## CdSe (space group Fm-3m), at 2 GPa
CHGNet 0.3.0 (machine-learned potential) results
average volume per atom: 23.5 A^3/atom
expt.: CdSe (P63mc) at ambient pressure: volume 28.05 Å³/atom (diffraction)